First-principles data

## Co₂AgAl (112̄0) (P6̄m2, #187), 5.3 Å thick film
HISS results
remark: doubtful: it includes the strain energy of another functional's geometry
γ_surf: 1.40 J/m^2

## SrIn₅ (101̄0) (P6/mmm, #191), 9.0 Å thick film
PET-MAD-S 1.6 (machine-learned potential) results
γ_surf: 0.58 J/m^2

## TaMoIr₂ (P4/mmm, #123), V_{Ta}⁰ center, 32-site supercell
HSE06 hybrid DFT results
electronic density of states near the Fermi level (within about 0.4 eV): 0.669 states/eV per atom

## 1T-hafnium(IV) selenide, Te_{Hf} center, 11.1% Te-doped
r²SCAN+rVV10 results
theoretical largest eigenvalue gap in the neighborhood of the Fermi level: 1.002 eV
theoretical HOMO-LUMO energy gap ΔEHL: 1.002 eV
measured: undoped HfSe2 (1T octahedral layered, P-3m1): band gap = 1.13 eV

## stibioclaudetite (SbAsO₃) (P2₁/c, #14), Si_{Sb} center, sublattice concentration 1/8
rVV10 results
net spin magnetization integrated over the cell: 1 Bohr magnetons
largest on-site spin moment: 0.140 Bohr magnetons

## YSc4Pd5 (P4/mmm), Pt substituting for Pd (site 2 of 3), 1 in 20
r2SCAN meta-GGA results
electronic density of states near the Fermi level (within about 0.4 eV): 0.612 states/eV per atom

## BaAlGaB2O7 (R3)
HSE06+BSE results
ground-state direct-exciton binding energy: 1.372 eV
excitation energy of the lowest-lying bright excitonic state: 4.776 eV
energy at which optical absorption first reaches 10 per micrometre: 4.657 eV
R at 589 nm: 6.290 %
refractive index n (λ = 589 nm): 1.669

## BaIn₃Bi (100) (I4mm, #107), 7.3 Å thick film
HSE06 hybrid DFT results
remark: doubtful: it includes the strain energy of another functional's geometry
γ_surf: 0.36 J/m^2

## Mg₃Ir₂RhIn₃ (101̄0) (P6̄2m, #189), 6.6 Å thick film
r2SCAN meta-GGA results
average nearest-neighbor distance: 2.675 Å
film thickness (nucleus to nucleus): 5.129 Å
minimum distance between any two atoms: 2.646 Å

## Nb4Mo, (110) film, about 10 Å thick ({310} on the underlying cubic axes)
HSEsol results
theoretical Eg: 0.00 eV

## Zr₂TiN (P6₃/mmc, #194)
DFT-LDA results
remark: doubtful: it includes the strain energy of another functional's geometry
formation enthalpy: -1.03 eV/atom

## YSc₃Ge₈ (C222, #21)
MACE-MPA-0 (machine-learned potential) results
remark: doubtful: the cell and its end members may not have kept one structure
alloy formation enthalpy from the I41/amd parent compounds YGe₂ and ScGe₂: 14.14 meV atom⁻¹

## HgGaTeI, Ga_{Te}⁰ center in a sheet, 36-site supercell
HSE06 hybrid DFT results
remark: doubtful
electron affinity: 4.93 eV

## Zr6S3Se8Cl, sheet, far pair
r2SCAN meta-GGA results
remark: doubtful
pair interaction energy E_int (negative values indicate attraction): 0.282 eV

## TaNbW2Se8 (P3m1), In substituting for W (site 2 of 2), 1 in 8
HSE06 hybrid DFT results
remark: doubtful: the cells may differ in a second way, such as a distortion that only some of them made, so their differences needn't come from the stated change
electronic density of states near the Fermi level (within about 0.4 eV): 0.357 states/eV per atom

## Fe₂SnBiO₆ (R3, #146), Bi_{Sn}⁰ center, 40-site supercell
DFT (PBEsol) results
remark: not the ground state
electronic density of states near the Fermi level (within about 0.4 eV): 0.526 states/eV per atom
spin polarization near the Fermi level: -79.72 %
net spin magnetization integrated over the cell: 36.9 Bohr magnetons
largest on-site spin moment: 3.701 Bohr magnetons

## InMnGaF₆ (P312, #149), Liᵢ⁰ center, 27-site supercell
HSE06 hybrid DFT results
theoretical HOMO-LUMO energy gap ΔEHL: 1.589 eV
net spin magnetization integrated over the cell: 14 Bohr magnetons
largest on-site spin moment: 4.642 Bohr magnetons

## NaBeP (112̄0) (P6̄m2, #187), 14.6 Å thick film
DFT-LDA results
theoretical Eg (direct): 1.013 eV

## Y2PdGe (P21/m), (110) surface, 10.0 Å film
HSE06 hybrid DFT results
theoretical Eg: 0.00 eV

## Cd5S2Se2Te (Cm), I substituting for Te, 1 in 4
HSE06 hybrid DFT results
theoretical largest eigenvalue gap in the neighborhood of the Fermi level: 1.311 eV
theoretical HOMO-LUMO energy gap ΔEHL: 0.000 eV

## Y₂Ni₂Ga (Immm, #71)
PBEsol+DMFT results
highest long-lived on-site d-electron moment in the paramagnetic (PM) phase: 0.051 Bohr magnetons
largest equal-time local magnetic moment of any d shell: 1.010 Bohr magnetons
effective mass enhancement: 1.159

## Ga₃Al₂P₅ (Imm2, #44)
EV93 results
theoretical Eg (direct): 2.256 eV

## Ta₃C₂ (R3̄m, #166), Zr_{Ta} center (6-fold site), sublattice concentration 1/21
r²SCAN-L results
electronic density of states near the Fermi level (within about 0.4 eV): 0.319 states/eV per atom

## MgLa₂InN (P4/mmm, #123), Inᵢ⁰ center, 30-atom supercell, referenced to the pure elements
PET-OMAD-S (machine-learned potential) results
formation enthalpy: 1.98 eV

## CrGeO₄ (110) (I4₁md, #109), 8.8 Å thick film
HSE03 results
VBM depth below vacuum: 8.30 eV

## Ag6Al5 (Cm), neutral Al vacancy (next to 8 Ag and 4 Al), 33-atom cell, Al-rich
SevenNet-0 (machine-learned potential) results
formation enthalpy: 0.52 eV

## Hf2Mn3Fe (R-3m), neutral Mn-on-Hf antisite, 24-atom cell
HSE12 results
remark: doubtful: the average over energy may be far from the value at the Fermi level itself, and can even change the other way
electronic density of states near the Fermi level (within about 0.4 eV): 0.270 states/eV per atom

## Sc₄C₂SSe (P6̄m2, #187)
DFT (PBEsol) results
volume per atom: 15.4 Å³/atom

## Li₂TlAsI₆ (112̄0) (R3̄, #148), 10.8 Å thick film
DFT (PBEsol) results
γ_surf: 0.15 J/m^2

## ScHfN (P3m1, #156)
HSE06 hybrid DFT results
theoretical Eg: 0.00 eV

## NbCo4Al5 (P4/mmm), (110) surface, 8.0 Å film
r2SCAN meta-GGA results
γ_surf: 2.33 J/m^2

## InAl₂NP₂ (100) (Imm2, #44), 3.8 Å thick film
HSE12s results
theoretical Eg (direct): 3.499 eV